| Crystal | Symmetry | System | Functional | Remark | Result | measured |
|---|---|---|---|---|---|---|
| RuIr2NbO8 | Imm2 | +3% shear strain between [100] and [010] | r²SCAN | - | N(E) within ~0.4 eV of E_F 0.389 states/eV per atom | - |
| WMoS3Se | P3m1 | - | GFN1-xTB (tight binding) | doubtful: it relaxed to a cell whose proportions differ from the given one's by over 8% | cell volume per atom 18 Å^3/atom | - |
| M'-YTaO4 | P2/c | -1.2% biaxial strain in the (001) plane | PET-MAD-S 1.6 (machine-learned potential) | - | cell volume per atom 12 Å^3/atom | unstrained YTaO4 (P2/c): volume = 12.22 Å³/atom (diffraction) |
| NaLaZr2O6 | Cm | - | DFT-LDA | - | hole effective mass m_h* harmonically averaged over directions 1.426 m0; structural energy difference relative to the Amm2 form -0.07 meV per atom | - |
| Ba2SrTi3O9 | Cmm2 | -1.2% biaxial strain in the (010) plane | GGA-PBEsol | - | calculated energy band gap 1.8 eV | - |
| Li3Ag2F5 | Immm | +0.8% biaxial strain in the (001) plane | GGA-PBEsol | - | hole effective mass m_h* harmonically averaged over directions 2.252 m0; total energy per atom referenced to zero strain 0.430 meV per atom; mean in-plane stress (negative in compression) 0.808 GPa | - |
| Pb3Si5 | Pmm2 | +1% uniaxial strain along [100], other dimensions held | GGA-PBE | - | calculated energy band gap 0.0 eV | - |
| neighborite (sodium magnesium trifluoride) | - | +1.5% uniaxial strain along [100] | GGA-PBEsol | - | cell volume per atom 11 Å^3/atom | unstrained NaMgF3 (Pnma): volume = 11.15 Å³/atom (4 K, diffraction) |
| cubic lead zirconium oxide | - | started as Pmmm | DFT-LDA | - | structural energy difference relative to the Pm-3m form 0.00 meV per atom | - |
| rhombohedral Sb | R-3m | -1.2% biaxial strain in the (0001) plane | PET-OMat-S (machine-learned potential) | - | total energy per atom referenced to zero strain 2.150 meV per atom; mean in-plane stress (negative in compression) -0.881 GPa | - |
| TiMo3CN3 | P3m1 | - | PET-OMAD-S (machine-learned potential) | - | formation energy -0.8 eV/atom | - |
| AlBNAs | P-6m2 | - | PET-MAD-S 1.6+D3(BJ) (machine-learned potential) | - | stiffness matrix element C44 4.21 GPa | - |
| RuAl2 | I4/mmm | -1.5% uniaxial strain along [100], other dimensions held | GGA-PBE | - | total energy per atom referenced to zero strain 3.212 meV per atom; tension-positive uniaxial stress -4.575 GPa | - |
| HfGeO4 | Cmmm | - | SevenNet-l3i5 (machine-learned potential) | - | cell volume per atom 11 Å^3/atom | HfGeO4 (I41/a): volume = 10.34 Å³/atom (diffraction) |
| WN (tungsten mononitride) | P6_3/mmc | - | GGA-PBEsol | - | incompressibility 393 GPa | WN (P-6m2): bulk modulus = 383 GPa |
| WSe2 (tungsten(IV) selenide) | - | isolated sheet | WC | - | calculated energy band gap 0.0 eV | - |
| In2ScAlN4 | Cm | +1% uniaxial strain along [100] | r²SCAN+rVV10 | - | CBM effective mass 0.21 m0 | - |
| ZnSiN2 | P3m1 | - | revPBE | - | CBM effective mass 0.21 m0 | - |
| Au (gold) | Fm-3m | - | GGA-PBEsol | doubtful | stiffness matrix element C11 194.2 GPa; stiffness matrix element C12 167.0 GPa; ν_VRH 0.433; polycrystalline longitudinal sound velocity 3.292 km s⁻¹ | C11 = 186 GPa (fcc, single crystal, 298 K), C12 = 157 GPa (single crystal, 298 K, adiabatic), Poisson's ratio = 0.42 (fcc, as drawn), longitudinal speed of sound = 3240 m/s (293 K, hard-drawn) |
| VAuZn2 | P4/mmm | on the lattice of MnAuZn2 | GGA-PBEsol | - | average nearest-neighbor distance ⟨d_NN⟩ 2.663 angstrom; mean distance between the vanadium site and the 12 closest atoms 2.687 angstrom | - |
| HfPtSe4 | P2/m | - | PBE+D3(BJ) | - | shortest bond length from Hf to its first coordination sphere 2.653 angstrom; longest center-to-vertex distance in the Hf coordination polyhedron 2.672 angstrom | - |
| BaSrTi2O6 (BST 50/50) | Fm-3m | -1% biaxial strain in the (111) plane | GGA-PBEsol | - | cell volume per atom 12 Å^3/atom | - |
| CrNbCN | R3m | - | PBE+D2 | doubtful: it includes the strain energy of another functional's geometry | formation energy -0.6 eV/atom | - |
| MgZnO2 | Pmn2_1 | - | PBE0@PBE | - | calculated energy band gap 4.3 eV | MgZnO2 (alloy, P63mc): band gap = 4.5 eV (film) |
| CuIn2 | P-3m1 | - | GGA-PBEsol | - | unit cell dimension a 3.322 angstrom; lattice constant c 6.295 angstrom; calculated density 8.095 g/cm^3; average nearest-neighbor distance ⟨d_NN⟩ 2.689 angstrom; shortest bond length from In to its first coordination sphere 2.689 angstrom; longest center-to-vertex distance in the In coordination polyhedron 2.689 angstrom | - |
| cubic barium titanium oxide | - | +2% uniaxial strain along [111], other dimensions held | r²SCANh | - | calculated energy band gap 2.7 eV | unstrained BaTiO3 (Pm-3m): band gap = 3.41 eV (thermal gap from high-temperature equilibrium conductivity (above 600 C), conductivity minimum vs PO2) |
| InSbO2Se2 | Cmmm | - | MACE-MPA-0 (machine-learned potential) | doubtful: it relaxed to a cell whose proportions differ from the given one's by over 8% | formation energy -0.8 eV/atom | - |
| TaNb2MoCo8 | R3m | - | GGA-PBE | doubtful | total magnetic moment per atom 0.0 μB per atom | - |
| WMoTe4 | P-6m2 | - | rev-vdW-DF2 | - | unit cell dimension a 3.549 angstrom; lattice constant c 14.11 angstrom; calculated density 8.526 g/cm^3; average nearest-neighbor distance ⟨d_NN⟩ 2.741 angstrom; shortest bond length from Mo to its first coordination sphere 2.738 angstrom; longest center-to-vertex distance in the Mo coordination polyhedron 2.738 angstrom | - |
| NiCu5 | C2/m | -2.25% biaxial strain in the (001) plane, other dimensions held | GGA-PBE | - | N(E) within ~0.2 eV of E_F 0.397 states/eV per atom | - |
| Pd2NiPtGe4 | Pm | - | GGA-PBEsol | - | cell volume per atom 15 Å^3/atom | - |
| cubic rubidium cadmium trifluoride | Pm-3m | +1.5% shear strain between [001] and [110] | GGA-PBE | doubtful | hole effective mass m_h* harmonically averaged over directions 1.006 m0 | - |